DFT results

| Crystal | Space group | System | Method | Remark | Result | experiment |
|---|---|---|---|---|---|---|
| Al$_{3}$Cu | P4/mmm | - | PET-OMAD-S (machine-learned potential) | - | E$_{f}$ -0.09 eV atom⁻¹ | - |
| SiO2 | P6422 | - | r2SCAN | - | average volume per atom 13.7 Å3/atom | volume = 13.23 Å³/atom (diffraction) |
| MoTiC | P3m1 | -0.5% uniaxial strain along [0001] | PBEsol | - | a-axis length 2.991 Å; c lattice constant 4.753 Å; crystal density 7.028 g/cm^3; nearest-neighbor distance averaged over all atoms 2.100 Å; shortest center-to-vertex distance in the Ti coordination polyhedron 2.096 Å; largest Ti–ligand distance in the first coordination shell 2.096 Å | - |
| TaNb3C2N2 | Cm | - | PBE | - | density of states within about 0.2 eV of the Fermi energy 0.422 states/eV per atom | - |
| BiMnSbTe$_{4}$ | - | 2D sheet | HSEsol | - | highest spin magnetic moment among all atomic sites 4.462 μ_B | - |
| zinc silicon diphosphide | P3m1 | - | PBE | - | density of states within about 0.2 eV of the Fermi energy 0.212 states/eV per atom; ⟨v$_{F}$⟩ 3.378 10⁵ m/s | - |
| Ge$_{3}$Ta$_{5}$C$_{5}$Sn$_{3}$ | P3m1 | - | rSCAN | doubtful: it includes the strain energy of another functional's geometry | E$_{f}$ 0.44 eV atom⁻¹ | - |
| AlBN2 | P3m1 | - | WC | - | calculated E$_{g}$^dir 4.919 eV | - |
| Zn4TeO7 | F-43m | - | PBEsol | - | E$_{f}$ -1.28 eV atom⁻¹ | - |
| GaAlCs$_{2}$S$_{4}$ | C2 | +2.4% biaxial strain in the (001) plane | PET-OMat-S (machine-learned potential) | - | strain energy E$_{s}$ 2.400 meV per atom; mean in-plane stress σ$_{∥}$ (positive = tensile) 0.460 GPa | - |
| TiCrCN | P4/mmm | - | MACE-MPA-0 (machine-learned potential) | - | G$_{Hill}$ 150.0 GPa; VRH-averaged elastic modulus E 376.0 GPa; c$_{11}$ 482.4 GPa; c$_{12}$ 180.7 GPa; c$_{13}$ 106.0 GPa; c$_{33}$ 534.4 GPa | - |
| PdTi$_{3}$Si$_{4}$ | Pm | - | MACE-MPA-0 (machine-learned potential) | - | B$_{0}$ 123 GPa | - |
| antifluorite dimagnesium stannide | - | - | PBE | - | E$_{f}$ -0.19 eV atom⁻¹ | formation enthalpy = -78.4 kJ/mol |
| titanium orthosilicate | Cmmm | - | revPBE | - | E$_{f}$ -2.53 eV atom⁻¹ | - |
| akimotoite (MgSiO3) | R-3 | -3% biaxial strain in the (0001) plane, other dimensions held | PBEsol | - | effective mass of electrons 0.40 m_0 | - |
| HgCdS$_{2}$ | P3m1 | +0.75% biaxial strain in the (0001) plane | PBE0@PBE | - | calculated electronic band gap 1.85 eV | - |
| PbHgSe$_{2}$ | P3m1 | - | GW (G0W0@PBE) | - | calculated electronic band gap 0.68 eV | - |
| SnGe$_{2}$SiO$_{8}$ | P3 | - | HSE06@PBE | - | calculated E$_{g}$^dir 4.813 eV | - |
| digallium pentatelluride | I4/m | - | PBE | - | average volume per atom 33.3 Å3/atom | - |
| Zn$_{4}$Na$_{4}$AsP$_{3}$ | P$\bar{4}$3m | - | SevenNet-0 (machine-learned potential) | without LO-TO splitting | highest optical phonon frequency at Γ 287 cm⁻¹ | - |
| ZnCd$_{2}$MgS$_{4}$ | P3m1 | - | PBE | - | calculated electronic band gap 1.65 eV | - |
| Si3Ge5 | Pmm2 | - | LAK | - | calculated E$_{g}$^dir 1.193 eV | - |
| MoWS$_{2}$Se$_{2}$ | Pm | - | PBE+D3(BJ) | - | average volume per atom 18.5 Å3/atom | - |
| PF4I | P4/nmm | - | PBE | - | a-axis length 6.767 Å; c lattice constant 5.859 Å; crystal density 2.895 g/cm^3; nearest-neighbor distance averaged over all atoms 1.841 Å | - |